Simulation summary

When Co1 Zr5 (Cmcm, orthorhombic) is calculated with r²SCAN, the bulk modulus K is 102 GPa. We ran HSE06 on CaSiO3 (calcium metasilicate) (P21/c, monoclinic) and found that its calculated band gap is 6.7 eV. When (C4H6O4)(CH4ON2) (P-1, triclinic) is calculated with r2SCAN+rVV10, the volumetric mass density is 1.49 g/cm3, the decomposition energy ΔEd (compound minus competing phases) is 110 meV atom⁻¹ and the cohesive energy (E_coh) is 4.56 eV per atom. When Co2 Ga1 In4 Zr4 (P2/m, monoclinic) is calculated with r²SCAN, the calculated band gap is 0.0 eV. When BaBi2O6 (P-31m) is calculated with r2SCAN+rVV10, the bulk modulus K is 80 GPa. When NaTeF5 (sodium pentafluorotellurate(IV)) (Pnma, orthorhombic) is calculated with HSE06, the calculated minimum direct band gap is 6.88 eV. When Cu3 Ga2 Sr1 (Cmmm, orthorhombic) is calculated with derived from r2SCAN and from the RPA on formation and cohesion (on r2SCAN's orbitals), the formation energy difference (RPA − DFT) is -0.003 eV per atom. When Ni4 O9 Ta2 (P-3c1, trigonal) is calculated with r²SCAN, the atomic volume is 10 Å³/atom. We ran r²SCAN on C1 S4 Sc5 (C2/m, monoclinic) and found that its bulk modulus K is 106 GPa. We ran r²SCAN on a Pt4 Si1(023) slab (Pbcm, orthorhombic) and found that its workfunction is 5.4 eV. When P12 Ru19 Y5 (P-62m, hexagonal) is calculated with r²SCAN, the rigidity modulus is 95 GPa and the Young's modulus E is 249 GPa. When Al1 Te3 Y1 (Ama2, orthorhombic) is calculated with diffusion Monte Carlo on cohesion (with LDA's fixed nodes, against r2SCAN+rVV10), the DMC correction to the cohesive energy is 0.05 eV per atom. When an Al1 Fe3 Ni4(114) slab (I4/mmm, tetragonal) is calculated with r²SCAN, the workfunction is 4.9 eV. When cobaltite (cobalt arsenic sulfide) is calculated with r²SCAN, the atomic volume is 14 Å³/atom. In experiments on CoAsS (Pca21), the volume is 14.49 Å³/atom (diffraction). We ran r2SCAN+rVV10 on Bi2SiO5 (bismuth metasilicate) (Cmc21, orthorhombic) and found that its total magnetic moment per atom is 0.0 Bohr magnetons per atom. We ran PBEsol+DMFT at 600 K with a fixed double counting, paramagnetic on α-Fe6Ga5 and found that its DMFT bandgap Eg in the PM phase is 0.0 eV, its largest equal-time local moment ⟨m_z²⟩^(1/2) from dynamical mean-field theory (DMFT) is 2.27 μ_B and its largest persistent on-site moment along one axis in the paramagnetic DMFT solution is 1.75 μ_B.